{"compound": "Pb4HgPd", "space_group": "I422", "method": "PET-OMat-S (machine-learned potential)", "volume [Å³/atom]": 27.4}
{"compound": "Sn3SiO8", "space_group": "R-3", "method": "GGA-PBE", "remark": "doubtful", "hole mass (harmonic mean over directions) [m_e]": 2.921}
{"compound": "β-Ag2Te", "system": "biaxially strained by -3% in the (010) plane", "method": "GGA-PBEsol", "longest distance from Ag to its first shell of neighbours [Å]": 3.148, "strain normal to the (010) plane [%]": 3.778}
{"compound": "Ba2Sn", "space_group": "Pnma", "system": "+1.5% uniaxial strain along [001]", "method": "RPBE", "energy relative to the unstrained cell [meV/atom]": 0.916, "uniaxial stress, positive in tension [GPa]": 0.417}
{"compound": "Ni6Pt5Mn", "space_group": "P4/mmm", "system": "biaxially strained by +2% in the (001) plane", "method": "r²SCAN", "volume [Å³/atom]": 13.1}
{"compound": "AlGa4NAs4", "space_group": "R3m", "method": "SevenNet-0 (machine-learned potential)", "volume [Å³/atom]": 21.4}
{"compound": "zinc-blende Si0.5Ge0.5", "method": "GGA-PBEsol", "shear modulus (Hill average) [GPa]": 57.31, "Young's modulus (Hill average) [GPa]": 139.6, "energy relative to the P3m1 structure [meV/atom]": -5.06}
{"compound": "CoNi3B2", "space_group": "Fmm2", "system": "+1.5% biaxial strain in the (001) plane", "method": "GGA-PBE", "volume [Å³/atom]": 8.9}
{"compound": "Li2O", "space_group": "Pn-3m", "method": "WC", "hole mass (harmonic mean over directions) [m_e]": 2.045}
{"compound": "ordered NiGe0.5Si0.5", "space_group": "Pmc21", "method": "GGA-PBEsol", "lattice constant a [Å]": 3.420, "lattice constant b [Å]": 5.630, "lattice constant c [Å]": 5.177, "density [g/cm³]": 7.267, "mean distance to the nearest neighbour [Å]": 2.290, "shortest distance from Si to its first shell of neighbours [Å]": 2.266}
{"compound": "Ga2Co15Pr2", "space_group": "R-3m", "method": "GGA-PBE", "volume [Å³/atom]": 13.4}
{"compound": "Co4V5As4", "space_group": "I4/m", "method": "GGA-PBE", "energy of formation [eV/atom]": -0.34}
{"compound": "WC-type TaAs", "method": "GGA-PBE", "remark": "without LO-TO splitting", "top optical phonon [cm-1]": 241, "expt.": "TaAs (I41md): highest zone-centre phonon = 261 cm⁻¹ (at room temperature, by polarised Raman scattering, on a single crystal)"}
{"compound": "ordered In0.5Ga0.5P0.5As0.5", "space_group": "R3m", "method": "PBE+D3(BJ)", "remark": "without LO-TO splitting", "top optical phonon [cm-1]": 319}
{"compound": "NaFeF3", "space_group": "Cmcm", "system": "spins alternating (001) planes", "method": "GGA-PBEsol", "volume [Å³/atom]": 11.4, "expt.": "NaFeF3 (Cmcm): volume = 11.95 Å³/atom (300 K, diffraction)"}
{"compound": "CoPt3Si4", "space_group": "P21/m", "system": "biaxially strained by +1% in the (010) plane", "method": "GGA-PBEsol", "density of states within about 0.4 eV of the Fermi level [states/eV per atom]": 0.259, "energy relative to the unstrained cell [meV/atom]": 2.300, "mean in-plane stress, positive in tension [GPa]": 2.586}